First-principles data

crystal; space group; case; experiment; theory; heat of formation [eV atom⁻¹]
Hf4HgCd2TlN2; C2/m, monoclinic; -; -; DFT (LDA); -0.9
BaLa2O4; P1; -; -; DFT-HSE06; -3.2
TlGeAsO6; P321; -; -; r2SCAN+rVV10; -1.4
LaPaO4; I4_1/amd, tetragonal; -; -; DFT-r2SCAN; -4.0
Cs2SrPbF6; Cmcm, orthorhombic; nonmagnetic calculation; -; DFT-HSE06; -3.0
BaPdS; Immm, orthorhombic; -; -; DFT-r2SCAN; -1.3
Bi2Mn(TeO6)(SeO4)2; P-31c, trigonal; -; -; r2SCAN+rVV10; -1.1
Co2TiGe; Fm-3m, cubic; -; formation enthalpy -237.2 kJ/mol (powder, 298 K, high-temperature direct synthesis calorimetry); DFT-r2SCAN; -0.5
hafnium orthosilicate; I4_1/amd, tetragonal; -; formation enthalpy -2050.6 kJ/mol (hafnon (zircon structure), 298 K, drop solution calorimetry); DFT-r2SCAN; -3.5
molybdic oxide; P6_3/m, hexagonal; -; MoO3 (orthorhombic MoO3 type, Pnma): formation enthalpy -180.3 kcal/mol (298 K); r2SCAN+U; -1.9
Al2SbAs; Pmn21; -; -; r2SCAN+rVV10; -0.4
RaBi2Te4; Pnma, orthorhombic; -; -; r2SCAN+rVV10; -0.8
KNiP; P4/nmm, tetragonal; -; -; DFT-r2SCAN; -0.5
W2O3(PO4)2; Pnma; -; -; r2SCAN+U; -2.3
Ni7Cu4Si; Pmmm, orthorhombic; -; -; DFT-r2SCAN; -0.1
Hf2S3; Fddd; -; -; DFT-r2SCAN; -1.8